Simulation summary

L12 FePd3; r2SCAN; total magnetic moment per atom: 1.11 Bohr magnetons per atom; vs experiment: saturation moment per atom 1.06 μB (Cu3Au type, 300 K)
rock-salt GeSe (space group Fm-3m); r2SCAN; volumetric mass density: 5.682 g/cc; mean nearest-neighbor separation: 2.808 Å; lattice parameter a: 5.617 Å; mean bond length between the Se site and its 6 nearest neighbours: 2.808 Å; vs experiment: a = 5.73 Å (high-temperature cubic B1); GeSe (orthorhombic, Pnma): density 5.529 g/cm³
orthorhombic Mn2GaSn2 (space group No. 64); PBE; ΔEf: -0.01 eV atom⁻¹
hexagonal Mo2Cr2CN3 (space group No. 187), P-6m2 ordering, 20% unlike pairs; MACE-MPA-0 (machine-learned potential); B0: 388 GPa
trigonal Mg3SeTe2 (space group No. 156); PBE; directional harmonic mean hole mass ⟨1/mh*⟩⁻¹: 0.458 m_e; Voigt–Reuss–Hill shear modulus: 13.41 GPa; E_VRH: 35.86 GPa; stiffness matrix element C11: 57.95 GPa; stiffness matrix element C12: 27.13 GPa
cubic TiGe (space group No. 216), using the SnGe cell parameters; HSE06; computed lowest direct band-gap energy E_dir: 0.910 eV
Y4MgZnS8 (space group F-43m), -0.75% uniaxial strain along [111]; MACE-MPA-0 (machine-learned potential); ΔE vs. the undeformed cell: 0.312 meV/atom; uniaxial stress (tension positive): -0.541 GPa
trigonal K3B2Nb3O12 (space group No. 157), +2.4% biaxial strain parallel to (0001), zero out-of-plane strain; PBEsol; average in-plane stress (tensile positive): 8.874 GPa
cubic TaNiSi (space group No. 216); PBE; density of states within about 0.2 eV of the Fermi energy: 0.738 states/eV per atom; Fermi-surface average of vF: 3.778 10⁵ m/s
face-centered cubic Pd; r2SCAN; average volume per atom: 15.0 Å^3/atom; vs experiment: volume 14.75 Å³/atom (diffraction)
orthorhombic MgFeCr4O8 (space group No. 44), uniaxially strained by -0.75% along [100]; PBEsol (remark: doubtful); density of states within about 0.4 eV of the Fermi energy: 0.232 states/eV per atom; spin polarisation in the vicinity of the Fermi level: -97.71 %
cubic GaP (space group No. 216), using the InP cell parameters; PBE+D3(BJ); Voigt–Reuss–Hill shear modulus: 37.04 GPa; E_VRH: 74.27 GPa; stiffness matrix element C11: 66.56 GPa; stiffness matrix element C12: 4.05 GPa; stiffness matrix element C44: 41.48 GPa; ν_VRH: 0.003; vs experiment: unstrained GaP (zincblende, F-43m): shear modulus 58 GPa (isotropic polycrystal average), Young's modulus 142.9 GPa (isotropic polycrystal average), Poisson's ratio 0.307
monoclinic Si5GeP8 (space group No. 6); PBE; average volume per atom: 21.3 Å^3/atom
rhombohedral Li2GeTeO6 (space group No. 146); revTPSS; directional harmonic mean hole mass ⟨1/mh*⟩⁻¹: 2.014 m_e
NaH2P3O9 (space group P-1), on the lattice of NaH2As3O9; r2SCAN; mean nearest-neighbor separation: 1.459 Å; first-shell ⟨d⟩ at the P site: 1.621 Å
orthorhombic Ti2N2Se (space group No. 36); PBE; computed band-gap energy: 0.89 eV
orthorhombic Ta2O5 (space group No. 65), at p = 2.5 GPa; PBE; lowest zone-center optical phonon frequency (negative if imaginary): -35.71 1/cm
body-centered cubic Rb, uniaxially strained by +2% along [001]; WC; density of states within about 0.2 eV of the Fermi energy: 0.885 states/eV per atom; Fermi-surface average of vF: 7.313 10⁵ m/s
tetragonal MnPtAl4 (space group No. 97), using the MnCuAl4 cell parameters; PBE; total magnetic moment per atom: 0.26 Bohr magnetons per atom
tetragonal CrNbS2O10 (space group No. 75); PBEsol; total magnetic moment per atom: 0.19 Bohr magnetons per atom
rhombohedral In2Ga3Sb5 (space group No. 160); r2SCAN+rVV10 (remark: doubtful: it includes the strain energy of another functional's geometry); ΔEf: -0.18 eV atom⁻¹
tetragonal In5SbAs4 (space group No. 119); PET-OMat-S (machine-learned potential) (remark: without LO-TO splitting); highest Γ-point phonon frequency: 206 1/cm
tetragonal GaSc3N4 (space group No. 139); PET-OMat-S (machine-learned potential); ΔEf: -1.44 eV atom⁻¹
CdHg2ZnTe4 (space group Pmm2); Stillinger-Weber (force field); average volume per atom: 32.3 Å^3/atom
Al2TiO5 (space group Cmc21), +1% uniaxial strain along [010]; PBEsol; average volume per atom: 10.3 Å^3/atom
tetragonal La2MnN2Cl2 (space group No. 139); PBEsol; computed band-gap energy: 0.00 eV
Ta2CrC2 (space group R-3m), spins alternating (11-20) planes; LDA; total magnetic moment per atom: 0.00 Bohr magnetons per atom
hexagonal MnTe (space group No. 194); PBEsol (remark: not the ground state); average volume per atom: 20.8 Å^3/atom; vs experiment: MnTe (Fm-3m): volume 26.73 Å³/atom (diffraction)
SrPbTi2O6 (space group I4mm); PBEsol (remark: doubtful); me*: 0.64 m_e
RhPtAl2 (space group P4/mmm), -2.25% biaxial strain in the (001) plane, other dimensions held; PBEsol; density of states within about 0.2 eV of the Fermi energy: 0.436 states/eV per atom; Fermi-surface average of vF: 5.402 10⁵ m/s; ΔE vs. the undeformed cell: 21.71 meV/atom; average in-plane stress (tensile positive): -11.75 GPa
hexagonal Sr3Co3Cu5Cd4 (space group No. 186); PBE; average volume per atom: 19.8 Å^3/atom
monoclinic Sr4RhTaO8 (space group No. 12), sheared by +6.75% between the [100] and [010] axes; r2SCAN; computed band-gap energy: 0.65 eV